Simulation summary

AlSb (F-43m), +0.75% uniaxial strain along [111] / PBEsol on HSE06 bands + spin-orbit coupling / directionally averaged electron mobility at room temperature 315.6 cm2/V·s / electron mobility μe in the loading direction at room temperature 372.8 cm2/V·s / μn (⊥ stress, avg., 300 K) 286.9 cm2/V·s / 300 K hole mobility μp, avg. over crystal directions 604.5 cm2/V·s / hole mobility along the stress direction at room temperature 293.7 cm2/V·s / 300 K mobility of holes averaged over directions perpendicular to the stress 759.9 cm2/V·s [measured: unstrained AlSb (F-43m): hole mobility = 0.042 m²/(V s) (300 K, pure); unstrained AlSb (cubic, F-43m): electron mobility = 200 cm²/(V s) (300 K)]
zinc-blende mercury sulfide / DFT-PBE / cell volume per atom 27.2 Å³/atom [measured: volume = 25.05 Å³/atom (diffraction)]
copper, (001) in-plane biaxial strain of -0.8% / vdW-DF-cx / N(E) within ~0.2 eV of EF 0.286 states/eV per atom / Fermi velocity averaged over the Fermi surface 11.35 10⁵ m/s / free-carrier plasma energy averaged over all directions 9.301 eV / unscreened plasma energy in the basal plane 9.298 eV / c-axis unscreened plasma energy 9.307 eV / bulk resistivity × MFP, directional mean 6.510 10⁻¹⁶ Ω m² [measured: unstrained Cu (Fm-3m): plasma energy = 9.3 eV (bulk, Drude parameter), plasma energy = 8.7 eV (Drude fit with constant interband permittivity), plasma energy = 9.3 eV (bulk)]
hcp yttrium / PET-OMAD-S (machine-learned potential) / cell volume per atom 31.3 Å³/atom [measured: volume = 33.79 Å³/atom (diffraction)]
HfZrCN (P3m1) / DFT (r2SCAN) / in-plane ρ0 × λ (⊥ c) 22.55 10⁻¹⁶ Ω m² / ρλ figure of merit for c-axis transport 8.339 10⁻¹⁶ Ω m²
antifluorite potassium selenide / DFT-PBE / cell volume per atom 38.3 Å³/atom [measured: volume = 37.69 Å³/atom (diffraction)]
rhombohedral C₂VWZr (R3m, No. 160) / PET-OMat-S (machine-learned potential) / frequency of the lowest Γ-point optical mode (negative values denote imaginary frequencies) 108.5 1/cm
rhombohedral AlGaO₃ (R3m, No. 160), +1.5% biaxial strain in (0001), no Poisson relaxation / rev-vdW-DF2 / mean nearest-neighbour distance 1.878 Å / shortest bond length from Al to its first coordination sphere 1.917 Å / longest center-to-vertex distance in the Al coordination polyhedron 2.115 Å
AlBP2 (R3m) / DFT-PBEsol / polycrystalline transverse sound velocity 5.239 km/s / θD from elastic constants 687.9 K
aluminum nitride, (0001) in-plane biaxial strain of +1% / DFT-PBEsol / hole effective mass (harmonic mean over directions) 0.639 m_e / energy relative to the unstrained structure 2.579 meV/atom / mean in-plane normal stress in the tension-positive convention 4.310 GPa
delta′-niobium nitride / DFT-PBEsol / cell volume per atom 10.4 Å³/atom [measured: volume = 10.55 Å³/atom (diffraction)]
2H-tin disulfide, (0001) in-plane biaxial strain of -2% / r²SCAN+D3(BJ) / calculated minimum direct band gap 2.269 eV [measured: unstrained SnS2 (CdI2 type (C6), P-3m1): smallest direct gap = 2.88 eV (direct transition, optical absorption)]
body-centered cubic vanadium, (001) in-plane biaxial strain of +1% / DFT-PBEsol / in-plane ρ0 × λ (⊥ c) 3.442 10⁻¹⁶ Ω m² / ρλ figure of merit for c-axis transport 3.318 10⁻¹⁶ Ω m² / energy relative to the unstrained structure 1.795 meV/atom / mean in-plane normal stress in the tension-positive convention 2.443 GPa
AuCu3-type YIn3 (Pm-3m), +0.5% biaxial strain in the (001) plane / DFT-PBEsol / cell volume per atom 24.0 Å³/atom [measured: unstrained YIn3 (Pm-3m): volume = 24.33 Å³/atom (diffraction)]
KTaO3 (Pm-3m), -2% biaxial strain in the (001) plane / DFT-PBEsol / cell volume per atom 12.3 Å³/atom [measured: unstrained KTaO3 (Pm-3m): volume = 12.69 Å³/atom (298 K, diffraction)]
tetragonal AlCNb (P4/nmm, No. 129) / r²SCAN+SOC / cell volume per atom 13.1 Å³/atom
trigonal BGaInP₃ (P3m1, No. 156) / DFT-PBEsol / θD from elastic constants 414.6 K
gallium arsenide, (111) in-plane biaxial strain of -4.5% / DFT-PBE (remark: doubtful: the gap is so narrow that the bands may be inverted) / me* 0.03 m_e [measured: unstrained GaAs (zincblende, F-43m): electron mass = 0.066 m_e (300 K)]
antifluorite Na2S (Fm-3m), +2% biaxial strain in the (001) plane, other dimensions held / GW (G₀W₀@PBE) / calculated minimum direct band gap 4.034 eV
tetragonal barium hydride iodide (P4/nmm, No. 129) / DFT-PBEsol / cell volume per atom 27.4 Å³/atom [measured: volume = 30.56 Å³/atom (diffraction)]
rock-salt strontium telluride / DFT-PBEsol (remark: doubtful; without LO-TO splitting) / highest-frequency Γ mode without LO–TO splitting 120 1/cm
c-boron arsenide, (001) in-plane biaxial strain of +0.75% / GW (G₀W₀@PBEsol) / calculated Eg 1.59 eV [measured: unstrained BAs (zincblende, F-43m): band gap = 1.82 eV]
rhombohedral AgAl₆ (R-3, No. 148) / PET-MAD-S 1.6 (machine-learned potential) (remark: without LO-TO splitting) / highest-frequency Γ mode without LO–TO splitting 323 1/cm
WNb2CN2 (P-6m2) / DFT-PBEsol / cell volume per atom 10.6 Å³/atom